Calculated properties

Measurements on H2 (P63/mmc) at ambient pressure find a highest zone-centre phonon of 4150 cm⁻¹ (coherent Raman spectroscopy of the Q1(0) vibron).
Task: estimate the LDA result for H (I4/mmm) (at 1 GPa) (remark: without LO-TO splitting).
Answer: top optical phonon 4073 cm-1